With DFT-PBEsol, we obtain for the (010) surface of orthorhombic TiW2NbO8 (Imm2, no. 44) (6.9-Å-thick slab) a computed E_gap of 0.0 eV.

Calculations on the (11-20) surface of trigonal SrRu2O6 (P-31m, no. 162) (7.9-Å-thick slab) with HSEsol yield a computed E_gap of 0.0 eV. Experiment gives bulk SrRu2O6 (P-31m) a band gap of 0.4 eV (single crystal, 10 K, Ru L3 RIXS).

Calculations on a (11-20)-oriented film of LaYO2 (roughly 13 angstroms thick, using the ordered phase's crystallographic axes, outermost lanthanum atoms replaced by lutetium) with DFT-HSE06 yield a computed E_gap of 0.0 eV.

Calculations on the (100) surface of InSn3 (I4/mmm) (9.3 Å film) with HISS yield a computed E_gap of 0.0 eV.

Calculations on D022 TaNi3 (I4/mmm, no. 139) with DFT-HSE06 yield a computed E_gap of 0.0 eV.

Calculations on the (100) surface of tetragonal BaRhB (P4/nmm, no. 129) (9.7-Å-thick slab) with DFT-PBEsol yield a computed E_gap of 0.0 eV.

Calculations on the (10-10) surface of MgCuAs (P63mc) (14.2 Å film) with DFT-PBEsol yield a computed E_gap of 0.0 eV.

With HSE12, we obtain for Pb5STe4 (Immm) a computed E_gap of 1.1 eV.